First-principles data

| Crystal | Symmetry | Theory | Volume [Å^3/atom] | observed |
|---|---|---|---|---|
| As2TeSe2 | P1 | r2SCAN+D4 | 30 | - |
| PbSnF8 | C2/c | r2SCAN+rVV10 | 13 | - |
| LaBTe3 | R32 | rev-vdW-DF2 | 36 | - |
| Tl6MgI10 | P-31c | r2SCAN+rVV10 | 36 | - |
| Ca2CoTcO5 | Pnma | DFT (r2SCAN) | 13 | - |
| BaSrPtH6 | Pcca | DFT (r2SCAN) | 13 | - |
| YAg2BS4 | I-42m | DFT (r2SCAN) | 19 | - |
| CaCrN2 | P4/nmm | DFT-PBE | 12 | - |
| TmPt4Hg | F-43m | DFT-PBEsol | 18 | - |
| RbCaSb | P4/nmm | DFT (r2SCAN) | 41 | - |
| Na2ThGe2O7 | C2/c | DFT (r2SCAN) | 15 | - |
| Eu3(BO3)2 | R-3 | DFT (r2SCAN) | 14 | Eu3(BO3)2 (R-3c): volume 13.54 Å³/atom (diffraction) |